compound; space group; measured; method; incompressibility [GPa]
orthorhombic TiNbGe4; F222; -; SevenNet-0 (machine-learned potential); 130
tetragonal BaSrLa2Cu2B2O10; P4; -; SevenNet-l3i5 (machine-learned potential); 102
tetragonal Zn8Se3STe4; I-4m2; -; Stillinger-Weber (force field); 79
monoclinic Cd5HgS3Te3; Pm; -; PET-OMAD-S+D3(BJ) (machine-learned potential); 53
monoclinic Cu3In2AlO6; C2/m; -; PBE; 137
orthorhombic HfTa2Si6; C222; -; PET-OMAD-S (machine-learned potential); 164
rhombohedral CdHfO3; R32; -; MACE-MPA-0 (machine-learned potential); 129
Si2SeS3; Cm; -; PET-MAD-S 1.6+D3(BJ) (machine-learned potential); 16
tetragonal FePtNi6; P4/mmm; -; MACE-MPA-0 (machine-learned potential); 212
rhombohedral Sr2NF; R-3m; -; PET-MAD-S 1.6 (machine-learned potential); 57
Tl; Im-3m; Tl (hcp, P63/mmc): bulk modulus = 35.9 GPa; PBE+D3(BJ); 32
monoclinic Pd5Cu2; C2/m; -; MEAM (force field); 178
orthorhombic MnCoPd2; Pmmm; -; PET-OMat-S (machine-learned potential); 130
cubic La2Zr2O7; Fd-3m; bulk modulus = 168 GPa (powder, synchrotron XRD in a diamond anvil cell); PBEsol; 169
orthorhombic Ti4PdPt3Sn2Si2; Cmm2; -; PET-OMAD-S (machine-learned potential); 151
rhombohedral HfZrMoW3; R3m; -; SevenNet-0 (machine-learned potential); 212
BaAgCuO2; C2/c; -; PBE; 60
Cs2Pb2BrCl5; I4/mmm; -; MACE-MPA-0+D3(BJ) (machine-learned potential); 23
rhombohedral SnGeSeTe; R3m; -; PET-OMAD-S (machine-learned potential); 40
Rb2SnI6; Fm-3m; -; PBE; 9
rhombohedral Fe2Co2PdPtMn2; R3m; -; MACE-MPA-0 (machine-learned potential); 137
InGa3Al2P6; C2; -; MACE-MPA-0 (machine-learned potential); 83
monoclinic In5GaAl4Sb10; Pm; -; PET-OMAD-S (machine-learned potential); 45
trigonal SnSi2Ge3; P3m1; -; PBEsol; 69